DFT results

compound	space group	case	functional	remark	result	expt.
Fe3NiP10S2	P-1	-	GGA-PBEsol	-	volume 14.1 Å³/atom	-
alpha-strontium carbodiimide	-	-	r2SCAN meta-GGA	-	volume 16.7 Å³/atom	SrCN2 (R-3m): volume 17.12 Å³/atom (293 K, diffraction)
Mg$_3$O$_{16}$Ti$_9$	#6	-	r2SCAN meta-GGA	the magnetic order is undecided	magnetic moment 0.14 μB/atom	-
Sb$_2$Sn(10-10) surface	#164	-	r²SCAN+rVV10	-	surface energy 0.56 J/m2	-
Ca3Sc4O8	R-3m	(10-11) surface	r2SCAN meta-GGA	-	surface energy 1.06 J/m2	-
Mg2AgB3	P-3m1	-	r2SCAN meta-GGA	-	lowest plasma frequency of any direction 3.04 eV; highest plasma frequency of any direction 5.53 eV; root-mean-square Fermi velocity 7.35 10⁵ m/s; resistivity times mean free path 16.0 10⁻¹⁶ Ω m²; resistivity times mean free path, along the best axis 12.5 10⁻¹⁶ Ω m²; resistivity times mean free path, along the worst axis 35.6 10⁻¹⁶ Ω m²	-
GeI$_3$PSb$_2$Te	#160	-	HSE06 hybrid DFT	without spin-orbit coupling	theoretical band gap 0.60 eV	-
AlBe$_2$N$_4$P	#7	-	HSE06 hybrid DFT	-	magnetic moment 0.00 μB/atom	-